Calculated properties

Crystal & Symmetry & Case & Functional & Remark & Result & lab value \\
\hline
ordered Ge$_{0.5}$Si$_{0.5}$O$_2$ & I4$_1$md & - & LDA & - & static dielectric constant 11.8 & - \\
AlTaO4 & Pbcn & -0.8% biaxial strain in the (010) plane & PBEsol & - & computed smallest direct gap 3.380 eV & - \\
Li$_2$VNbO$_6$ & Fm-3m & - & WC & doubtful & hole mass (harmonic mean over directions) 1.613 m_e & - \\
TiTaN2 & P4/mmm & - & PBE & - & density of states within about 0.2 eV of the Fermi level 0.447 states/eV per atom & - \\
ordered Zn$_2$Ge$_{0.5}$Si$_{0.5}$O$_4$ & I-4 & +1.5% uniaxial deformation along [001] & PBEsol & - & mean electron effective mass 0.29 electron masses & - \\
RuCo$_2$TiSi$_8$ & P4/mmm & - & SevenNet-l3i5 (machine-learned potential) & - & volume 14.4 Å³ per atom & - \\
ZnGeN$_2$ & R3m & -2% uniaxial deformation along [0001] & PBEsol & - & volume 11.4 Å³ per atom & unstrained ZnGeN2 (Pna21): volume 11.40 Å³/atom (diffraction) \\
Li16Ta2N8O & R-3 & +1.5% biaxial strain in the (0001) plane & PBE & - & strain normal to the (0001) plane -1.160 % & - \\
Ca$_2$NCl & R-3m & -3% axial strain along [0001] at fixed cross-section & PBEsol & without LO-TO splitting & highest zone-center phonon frequency 434 cm⁻¹ & - \\
ordered Cs$_{0.5}$Na$_{0.5}$Cl & R-3m & - & RPBE & - & hole mass (harmonic mean over directions) 1.701 m_e & - \\
ordered Sb$_2$Se$_{1.5}$Te$_{1.5}$ & - & atomically thin sheet, in-plane ε$_{xx}$ = ε$_{yy}$ = +4.5% & LAK & doubtful & ionization potential 5.20 eV & - \\
Y3Sc2AlN6 & P3m1 & P3m1 order with 21% unlike pairs & PBE & doubtful: the gap is so narrow that the bands may be crossed or inverted & computed band gap 0.11 eV & - \\
AlN & F-43m & -2% biaxial strain in the (111) plane & GW (G0W0 from PBE) & - & computed band gap 4.67 eV & unstrained AlN (zinc blende, F-43m): band gap 5.34 eV (indirect) \\
TiAl$_2$ & Cmmm & +2.25% uniaxial deformation along [001] & PBE & without LO-TO splitting & highest zone-center phonon frequency 342 cm⁻¹ & - \\
PtPdS4 & - & sheet, -1.5% biaxial strain in its plane & rev-vdW-DF2 & - & ionization potential 6.14 eV & - \\
TaAs & I4$_1$md & - & PBE & - & formation energy -0.54 eV per atom & - \\
Au$_2$Na & Fd-3m & - & PBE & - & volume 20.9 Å³ per atom & volume 20.16 Å³/atom (diffraction) \\
HfTi3O8 & Cmmm & +1.5% uniaxial strain along [010] & PBE & - & computed band gap 1.91 eV & - \\
NbMoN$_2$ & P-6m2 & (0001) plane strained biaxially by -2% & SevenNet-0 (machine-learned potential) & - & volume 10.5 Å³ per atom & - \\
rocksalt CuCl & - & - & HSE06 & - & computed smallest direct gap 4.274 eV & CuCl (F-43m): band gap 3.5 eV (direct, approximate) \\
SiC & P3m1 & - & HSE06@PBE & - & computed band gap 1.49 eV & SiC (4H, P63mc): band gap 3.23 eV (indirect) \\
Ge$_2$TiSbTe$_5$ & P3m1 & -3% axial strain along [11-20] at fixed cross-section & rev-vdW-DF2 & doubtful & density of states within about 0.2 eV of the Fermi level 0.394 states/eV per atom; spin polarisation near the Fermi level 64.23 % & - \\
B$_{13}$C$_2$ & R-3m & (10-10) plane strained biaxially by +0.75% & r²SCAN+rVV10 & - & computed band gap 0.00 eV & - \\
V5B2Si & I4/mcm & +2% uniaxial strain along [110] & r2SCAN & - & density of states within about 0.4 eV of the Fermi level 0.408 states/eV per atom; energy relative to the unstrained cell 5.706 meV/atom; uniaxial stress, positive in tension 8.139 GPa & - \\
spinel CdCr$_2$O$_4$ & - & AFM, alternating (001) planes & SCAN & - & computed band gap 2.35 eV & - \\
Pt3NiAl4 & R3 & - & LDA & - & volume 13.7 Å³ per atom & - \\
ordered Sn$_{0.5}$Si$_{0.5}$SSe & - & atomically thin sheet, in-plane ε$_{xx}$ = ε$_{yy}$ = +6% & r2SCAN & - & mean distance to the nearest neighbour 2.496 Å; height between the outermost atoms 2.771 Å; shortest distance from Sn to its first shell of neighbours 2.641 Å; longest distance from Sn to its first shell of neighbours 2.730 Å & - \\
Sn$_4$PtSe$_{10}$ & P-3m1 & - & r²SCAN+rVV10 & - & lattice constant a 3.807 Å; lattice constant c 30.26 Å; density 6.380 g/cm³; mean distance to the nearest neighbour 2.675 Å; shortest distance from Pt to its first shell of neighbours 2.534 Å; longest distance from Pt to its first shell of neighbours 2.534 Å & - \\
HfNbSe$_4$ & - & atomically thin sheet, -0.5% in-plane uniaxial strain perpendicular to the shortest lattice vector & WC & - & energy relative to the unstrained cell 0.230 meV/atom; uniaxial stress, positive in tension -0.368 N/m & - \\
NbMo$_2$ & Fmmm & - & PW91 & - & density of states within about 0.2 eV of the Fermi level 0.554 states/eV per atom; mean Fermi velocity 7.599 10⁵ m/s & - \\
Mn$_2$IrPd & C2/m & (001) plane strained biaxially by +1% & PBE & - & computed band gap 0.00 eV & - \\
La$_2$MnCoSi$_2$ & P-4m2 & (001) plane strained biaxially by +2% & PW91 & - & net magnetic moment 0.12 μB per atom & - \\